Simulation summary

crystal; symmetry; system; functional; remark; ω_max(Γ) [1/cm]; lab value
Sc-Mo-V compound ScMoV₄; F4̄3m, No. 216; lattice fixed to that of ScMoCr₄; DFT-PBEsol; without LO-TO splitting; 403; -
Co-Au compound CoAu₃; R3̄m, No. 166; -; DFT-PBEsol; without LO-TO splitting; 234; -
SrIn2O4; Pnma; -1.2% uniaxial strain along [001]; DFT (r2SCAN); without LO-TO splitting; 618; -
Mg-Zr-Ru-Rh compound MgZrRuRh; F4̄3m, No. 216; -; DFT-PBEsol; without LO-TO splitting; 307; -
ScSF; P4/nmm, No. 129; -; GAM; without LO-TO splitting; 376; -
sodium calcium lanthanum bromide NaCaLaBr₆; P3, No. 143; -2.25% biaxial strain parallel to (112̄0), zero out-of-plane strain; DFT (r2SCAN); without LO-TO splitting; 163; -
BaCaPBr; R3̄m, No. 166; -; DFT-PBEsol; without LO-TO splitting; 257; -
In₂AlNSb₂; I4̄m2, No. 119; -; DFT-PBEsol; without LO-TO splitting; 353; -
Na₃InI₂Cl₄; P1̄, No. 2; -; DFT (r2SCAN); without LO-TO splitting; 232; -
InGa₅P₃Sb₃; P3m1, No. 156; lattice fixed to that of InAl₅P₃Sb₃; hybrid DFT (HSE06); without LO-TO splitting; 360; -
rhombohedral bismuth selenide; -; uniaxial strain ε = -4.5% along [0001]; DFT (LDA); without LO-TO splitting; 176; unstrained Bi2Se3 (rhombohedral tetradymite, R-3m): highest zone-centre phonon = 178.2 cm⁻¹ (single crystal, 10 K, Raman scattering)
lutetium oxyselenide; P3̄m1, No. 164; -; DFT (r2SCAN); without LO-TO splitting; 487; -